TaNbCl8 (C2, #5) by r2SCAN+rVV10 with independent particles and HSE06's gap, where absorption reaches 1 per μm (remark: 0.54 eV above the gap) => optical absorption edge taken at α = 1 μm⁻¹ 2.62 eV
1T-TiTe2 (P-3m1, #164) by r2SCAN meta-GGA => ρ(300 K) 88.2 micro-ohm cm; vs expt.: resistivity 439 μΩ cm (single crystal, 295 K)
TaMoB4 (P6/mmm, #191) by r2SCAN meta-GGA => total magnetic moment per atom 0.00 μB/atom
NH3OF4 (R3, #146) by HSE06 hybrid DFT => calculated band gap 5.35 eV
KLiTa2O6 (P4mm) by r2SCAN meta-GGA => E_form -2.89 eV/atom
Cs3NaO2 (R-3m) by HSE06 hybrid DFT => calculated band gap 1.99 eV
PbTiF6 (R-3m, #166) by r2SCAN meta-GGA => mass density 5.79 g/cm³, formation energy with respect to competing phases -24 meV per atom, cohesive energy 4.88 eV/atom
LaThBeSi3 (C222_1, #20) by phonons alone in r2SCAN, at 300 K => mean free path of conduction electrons at 300 K with the r2SCAN meta-GGA 6.9 nm